At the HSE level, TaWMoN3 [No. 146] shows a theoretical bandgap energy of 0.00 eV.
According to r²SCAN, La2SbSe [No. 12] has a lattice parameter a of 7.789 Å, a b-axis length of 4.498 Å, a c of 7.722 Å, a density of 6.238 g/cc, a mean nearest-neighbour distance of 3.150 Å and an avg. distance from La to its 6 NNs of 3.170 Å.
According to optB88-vdW, TaVGa [No. 74] ((100)-plane biaxial strain: +1%, cell clamped out of plane) has a DOS near EF (about ±0.2 eV) of 0.762 states/eV per atom.
At the DFT-LDA level, ZrPb2S3Se3 [No. 156] (remark: doubtful: it includes the strain energy of another functional's geometry) shows an E_f of -0.55 eV/atom.
At the r²SCAN level, Hf2SSeTe2 [No. 156] (remark: doubtful: it includes the strain energy of another functional's geometry) shows an E_f of -1.32 eV/atom.
According to PBE0, Al4SiC4 [P63mc] (+3% uniaxial strain along [1-100], other dimensions held) has a theoretical Eg^dir of 3.268 eV, an E(ε) − E(0) of 11.41 meV per atom and a uniaxial stress (tension positive) of 10.63 GPa. Experimentally, unstrained Al4SiC4 (hexagonal wurtzite-type Al4SiC4, P63mc) has a smallest direct gap of 3.2 eV (phase modulated spectroscopic ellipsometry).
According to vdW-DF-cx, TaPtSe3Te [Cm] (-2.4% biaxial strain in the (100) plane) has a volume per atom of 22.7 Å³/atom.
At the BLYP level, Ruddlesden–Popper Cs3Cd2Cl7 (remark: doubtful: it includes the strain energy of another functional's geometry) shows an E_f of -1.60 eV/atom.
At the AFQMC level, AuGeAs [No. 160] shows a cohesive energy (E_coh) of 3.534 eV/atom.
At the WC level, Ti2AlO [No. 194] shows a DOS near EF (about ±0.2 eV) of 0.666 states/eV per atom.
At the GGA-PBEsol level, Na2Li2Zn2Se3S [No. 8] shows a theoretical bandgap energy of 1.06 eV.
At the RPA@r²SCAN level, CaCsSCl [No. 160] shows an E_f of -2.22 eV/atom.
According to HSE06+D3, CaMn2O8 [No. 164] (remark: doubtful: it relaxed to a cell whose proportions differ from the given one's by over 8%; without LO-TO splitting) has a highest phonon wavenumber at q = 0 (without LO–TO splitting) of 1094 1/cm.
According to AM05, LaScSe2 [No. 166] (lattice fixed to that of YScSe2) has a DOS near EF (about ±0.2 eV) of 0.521 states/eV per atom and an avg. Fermi velocity vF of 6.258 10⁵ m/s.
According to GGA-PBEsol, WRu [No. 129] has a DOS near EF (about ±0.2 eV) of 1.041 states/eV per atom.
At the PET-OMAD-S (machine-learned potential) level, WVSiGe3 [Cm] shows a K0 of 170 GPa.
At the r²SCAN level, Ti4CoSi [No. 97] shows a density of 5.134 g/cc, a mean nearest-neighbour distance of 2.543 Å, a lattice parameter a of 6.058 Å, a c of 4.908 Å and a ⟨dNN⟩ (Ti site, 15-fold coordination) of 2.951 Å.
According to vdW-DF-cx, Sn2Pb3Si3 [No. 35] (biaxial ε∥ = -0.5%, (001) plane) has a DOS near EF (about ±0.2 eV) of 0.181 states/eV per atom, an E(ε) − E(0) of 0.291 meV per atom and a half-trace of the in-plane stress tensor (compression negative) of -0.276 GPa.
At the B3PW91 level, CuAgGa2Br8 [No. 5] (external pressure of 4.5 GPa) shows a theoretical Eg^dir of 3.725 eV.
At the rev-vdW-DF2 level, WB2 [Pmmn] shows a DOS near EF (about ±0.2 eV) of 0.162 states/eV per atom.
At the r²SCAN level, LuAlWO6 [No. 149] shows a hole effective mass mh* harmonically averaged over directions of 1.711 m₀.
At the GGA-PBEsol level, BaAgSb [No. 187] shows an elastic modulus C13 of 18.56 GPa, an elastic modulus C33 of 66.29 GPa, an elastic modulus C44 of 21.00 GPa, a polycrystalline Poisson's ratio ν (Hill average) of 0.255, a longitudinal acoustic velocity (polycrystalline average) of 3.517 km s⁻¹ and a transverse sound velocity vt of the polycrystalline aggregate of 2.017 km s⁻¹.
According to r²SCAN, Ta3ZrW2 [No. 123] (+2% strain applied along the [001] axis) (remark: without LO-TO splitting) has a highest phonon wavenumber at q = 0 (without LO–TO splitting) of 186 1/cm.
At the HSE level, anti-NiAs-type niobium nitride (-1.6% strain applied along the [0001] axis) shows a volume per atom of 10.3 Å³/atom. Measurements on unstrained NbN (P63/mmc) find a volume of 10.55 Å³/atom (diffraction).
At the MACE-MPA-0 (machine-learned potential) level, In2BAl2N5 [No. 160] shows an elastic modulus C11 of -285.6 GPa, an elastic modulus C12 of 633.7 GPa, an elastic modulus C13 of 85.80 GPa, an elastic modulus C33 of 361.9 GPa and an elastic modulus C44 of 33.24 GPa.
At the LAK level, Sc3VRu4 [No. 123] shows an E_f of -0.59 eV/atom.
According to PET-OMat-S+D3(BJ) (machine-learned potential), Ca6SnO8 [Fm-3m] (at 4.5 GPa) has an average lattice thermal conductivity at room temperature of 11.00 W/(m·K) and an orientation-averaged phonon thermal conductivity at room temperature for isotopically pure material of 11.20 W/(m·K).
According to HSE, InAl3N4 [No. 160] has a theoretical bandgap energy of 2.47 eV.
At the rVV10 level, TiSTe [No. 187] shows a DOS near EF (about ±0.2 eV) of 0.809 states/eV per atom, a spin polarisation near the Fermi level of 21.57 % and a maximum site-projected spin moment of 0.141 μB.
At the GFN1-xTB (tight binding) level, NbMoS4 [Pm] shows a volume per atom of 16.5 Å³/atom.
According to BLYP, TiSiO4 (titanium orthosilicate) [No. 65] has a lowest zone-center optical phonon frequency (negative if imaginary) of 65.36 1/cm.
At the HSE level, BaMg2As2O8 [R-3] (at 6 GPa) shows a theoretical bandgap energy of 5.77 eV.